Computed values

CuPt-ordered In0.5Ga0.5Sb was studied in MACE-MPA-0 (machine-learned potential), where its V/N equals 33.0 Å^3/atom. Measurements on LaCuOSe (P4/nmm) find a volume of 18.19 Å³/atom (diffraction). LaCuOSe (P4/nmm, tetragonal) was studied in DFT (PBEsol), where its V/N equals 17.4 Å^3/atom.